Computed values

crystal	space group	system	method	volume [Å³/atom]	measured
Ca2CoWO6	P21/c	no spin	r2SCAN	11	Ca2CoWO6 (P21/c): volume 11.67 Å³/atom (diffraction)